[GGA-PBEsol] Pb2SSe (#10), (1 1 0) surface plane, 3.7 Å thick: surface energy = 0.5 J/m2
[GGA-PBEsol] In5P2As3 (#5): lattice constant a = 13.40 Å, lattice constant b = 6.022 Å, lattice constant c = 9.479 Å, density = 5.273 g/cm³, mean distance to the nearest neighbour = 2.577 Å, mean distance from P to its 4 nearest neighbours = 2.556 Å
[r2SCAN+rVV10] Ba2H3NO6 (#189), Y_Ba, substitution level 1/4: net spin moment of the cell = 1 μB, largest spin moment on one atom = 0.319 μB
[PET-OMAD-S (machine-learned potential)] gallium monoarsenide: shear modulus (Hill average) = 37.52 GPa, Young's modulus (Hill average) = 94.09 GPa, elastic constant C11 = 97.14 GPa, elastic constant C12 = 46.93 GPa, elastic constant C44 = 49.13 GPa, Poisson's ratio (Hill average) = 0.254; vs observed: shear modulus = 46.6 GPa, Young's modulus = 119 GPa (single crystal), C11 = 119 GPa (cubic, 298 K), C12 = 53.8 GPa (cubic, single crystal), C44 = 59.6 GPa (cubic, 298 K), Poisson's ratio = 0.24
[GGA-PBE] SrMg intermetallic (#221), (1 1 0) surface plane, 17.8 Å thick: work function = 2.8 eV
[PET-MAD-S 1.6 (machine-learned potential)] BaSrMg2 intermetallic (#8): bulk modulus = 17 GPa
[GGA-PBEsol] Bi2O2Se (I4/mmm), neutral Bi vacancy, 25-atom cell (remark: doubtful: the moment doesn't fit the electron count, so bands are partly filled on this k-mesh): calculated widest gap near the Fermi level = 1.062 eV, calculated gap between filled and empty levels = 0.000 eV
[PBE+D3(BJ)] In2SeS (#160): lattice constant a = 3.960 Å, lattice constant c = 48.99 Å